First-principles data

In the lab, TeZn (P63mc) shows a band gap of 2.3 eV (nanostructure, micro-photoluminescence of single nanowires at room temperature). With DSH, we obtain for wurtzite TeZn (+2.4% shear deformation between [11-20] and [0001]) a theoretical smallest valence-to-conduction band gap at the same k-point of 2.505 eV.
Calculations on monoclinic AgHgPTe4 (space group #7) with PBEsol yield a theoretical smallest valence-to-conduction band gap at the same k-point of 0.268 eV.
Calculations on AlInGa2S4Se2 (space group P1) (+2.4% uniaxial strain along [010]) with DD-RSH-CAM yield a theoretical smallest valence-to-conduction band gap at the same k-point of 2.241 eV.
Calculations on tetragonal Ag2CdI4 (space group #121) ((100) biaxial strain, ε_∥ = +2.4%, ε_⊥ = 0) with vdW-DF-cx yield a theoretical smallest valence-to-conduction band gap at the same k-point of 1.725 eV.
In experiments on CdO (Fm-3m), the smallest direct gap is 2.3 eV (approximate). Calculations on CdO (space group P42/mnm) with r2SCAN+rVV10 (remark: doubtful: the gap is so narrow that the bands may be crossed or inverted) yield a theoretical smallest valence-to-conduction band gap at the same k-point of 0.100 eV.
Calculations on monoclinic BiGe2P3Zn2 (space group #5) with HSE06 yield a theoretical smallest valence-to-conduction band gap at the same k-point of 1.170 eV and a hole effective mass (harmonic mean over directions) of 0.239 mₑ.
With LDA, we obtain for rhombohedral ordered BaS0.5Se0.5 (space group #166) a theoretical smallest valence-to-conduction band gap at the same k-point of 1.889 eV.
Calculations on rhombohedral PtS6SnTi (space group #146) ((0001) biaxial strain, ε = -2.4%) with r2SCAN yield a theoretical smallest valence-to-conduction band gap at the same k-point of 1.246 eV.
Calculations on AgZnAlS3 (space group Cm) (on the lattice of AgZnGaS3) with HSE06 yield a theoretical smallest valence-to-conduction band gap at the same k-point of 2.499 eV.
With HSE06, we obtain for NaAgSe (space group F-43m) a theoretical smallest valence-to-conduction band gap at the same k-point of 1.075 eV.
With HSE06, we obtain for Li2ZnSnTe4 (space group I-42m) a theoretical smallest valence-to-conduction band gap at the same k-point of 1.360 eV and a hole effective mass (harmonic mean over directions) of 0.356 mₑ.
With HSE06, we obtain for rhombohedral ordered Cd0.8Hg0.2S0.2Te0.8 (space group #160) a theoretical smallest valence-to-conduction band gap at the same k-point of 0.731 eV and a hole effective mass (harmonic mean over directions) of 0.195 mₑ.
Calculations on orthorhombic CdPb3SSe3 (space group #44) ((001) biaxial strain, ε_∥ = +1%, ε_⊥ = 0) with GLLB-SC yield a theoretical smallest valence-to-conduction band gap at the same k-point of 1.934 eV.
Calculations on tetragonal Al2BInN4 (space group #111) with revTPSS yield a theoretical smallest valence-to-conduction band gap at the same k-point of 1.984 eV.
With DD-r2SCANH, we obtain for trigonal Cs2F6Zr (space group #164) (lattice fixed to that of Cs2TiF6) a theoretical smallest valence-to-conduction band gap at the same k-point of 12.16 eV.
Calculations on tetragonal CaS5Zn4 (space group #119) with HISS yield a theoretical smallest valence-to-conduction band gap at the same k-point of 3.672 eV.
With r2SCAN, we obtain for monoclinic ordered In0.25Ga0.75P0.5As0.5 (space group #8) a theoretical smallest valence-to-conduction band gap at the same k-point of 1.157 eV.
With SCAN+rVV10, we obtain for Cs2LiGaCl6 (space group Fm-3m) (at 1 GPa) a theoretical smallest valence-to-conduction band gap at the same k-point of 3.189 eV.
With HSE06, we obtain for trigonal ordered Sc0.5Ga0.5N (space group #156) a theoretical smallest valence-to-conduction band gap at the same k-point of 3.471 eV.
Calculations on tetragonal AsB2P (space group #115) (P = 8 GPa) with r2SCAN yield a theoretical smallest valence-to-conduction band gap at the same k-point of 1.459 eV.
Measurements on Ga2SeTe2 (defect zincblende with ordered vacancy planes, F-43m) at ambient pressure find a band gap of 1.22 eV (optical transmission and reflectance). With HISS, we obtain for Ga2SeTe2 (space group Imm2) (at 4 GPa) a theoretical smallest valence-to-conduction band gap at the same k-point of 2.064 eV.
With HSE06, we obtain for tetragonal BSb (space group #136) a theoretical smallest valence-to-conduction band gap at the same k-point of 1.336 eV.
With HSE06, we obtain for monoclinic Ca2O8Sn3 (space group #12) (ε = +2% along [010], all other strain components zero) a theoretical smallest valence-to-conduction band gap at the same k-point of 4.408 eV.
With revPBE0, we obtain for trigonal Ga5InSb6 (space group #156) a theoretical smallest valence-to-conduction band gap at the same k-point of 1.028 eV.
Calculations on tetragonal Bi2O2Se (space group #139) (+3% shear deformation between [001] and [110]) with AM05 yield a theoretical smallest valence-to-conduction band gap at the same k-point of 1.434 eV.
Calculations on monoclinic AlCdCuS3 (space group #8) ((001) biaxial strain, ε = +2%) with DSH yield a theoretical smallest valence-to-conduction band gap at the same k-point of 2.627 eV.
With HSE06, we obtain for RuAl2 (space group Fddd) a theoretical smallest valence-to-conduction band gap at the same k-point of 1.736 eV.
Calculations on PbCd2SeTe2 (space group Cm) with HSE06 yield a theoretical smallest valence-to-conduction band gap at the same k-point of 2.057 eV.
With PBEsol, we obtain for GaAlBP3 (space group P3m1) (+1.5% biaxial strain in the (0001) plane, other dimensions held) a theoretical smallest valence-to-conduction band gap at the same k-point of 0.954 eV.
With optB88-vdW, we obtain for orthorhombic GaNbO4 (space group #30) a theoretical smallest valence-to-conduction band gap at the same k-point of 3.250 eV.
Calculations on rhombohedral HLaO (space group #166) (lattice fixed to that of AcOH) with PBEsol yield a theoretical smallest valence-to-conduction band gap at the same k-point of 3.244 eV.
Calculations on monoclinic K2Mg2SnTe4 (space group #12) (lattice fixed to that of Tl2SnMg2Te4) with HSE06 yield a theoretical smallest valence-to-conduction band gap at the same k-point of 1.673 eV.